At the DFT (r2SCAN) level, the cadmium palladium oxide CdPdO₂ (No. 123) shows an atomic volume of 12.4 A^3/atom.
At the DFT (r2SCAN) level, Ti₂PtAl₅ intermetallic (No. 3) shows an atomic volume of 15.6 A^3/atom.
According to SCAN, ordered Si₀.₅Ge₀.₅ (No. 119) has an atomic volume of 16.7 A^3/atom.
At the DFT (r2SCAN) level, ScAlN2 (Cm) (+3% uniaxial strain along [001], other dimensions held) (remark: doubtful) shows a m_h* (harmonic average over directions) of 2.422 mₑ.
At the GFN1-xTB (tight binding) level, WMoSSe₃ (No. 156) (+1.5% biaxial strain in the (0001) plane) shows a m_h* (harmonic average over directions) of 0.754 mₑ, a total energy per atom referenced to zero strain of 4.751 meV atom⁻¹ and an average of the two in-plane principal stresses (tension taken as positive) of 2.636 GPa.
According to PBE+D3(BJ), HfCl4 (P2/c) has an atomic volume of 27.4 A^3/atom. As measured, it has a volume of 27.35 Å³/atom (diffraction).
According to DFT (r2SCAN), a sheet of magnesium diiodide has a conduction band minimum below the vacuum level of 2.37 eV.
According to PET-OMat-S (machine-learned potential), B₃AlAs₂Bi₂ (No. 8) has a heat of formation of 0.46 eV atom⁻¹.
At the DFT (PBEsol) level, the lead titanium molybdenum oxide Pb₂TiMoO₆ (No. 123) shows an atomic volume of 12.3 A^3/atom.
According to DFT (PBEsol), ordered Mg₀.₅Cd₀.₅Te (No. 115) (+1.2% uniaxial strain along [001]) has a lowest zone-center optical phonon frequency (negative if imaginary) of 43.10 1/cm.
According to DFT (PBEsol), α-quartz SiO2 (P3221) (at 6 GPa) has a calculated E_g of 6.06 eV. Measurements on SiO2 (α-quartz, P3121) at ambient pressure find a band gap of 8.9 eV.
At the DFT (PBE) level, ordered W₀.₇₅Mo₀.₂₅O₃ (No. 25) (+2.25% biaxial strain in the (001) plane) shows a first-shell W bond distance (max.) of 1.946 Å and a strain component in the direction normal to (001) of -1.993 %.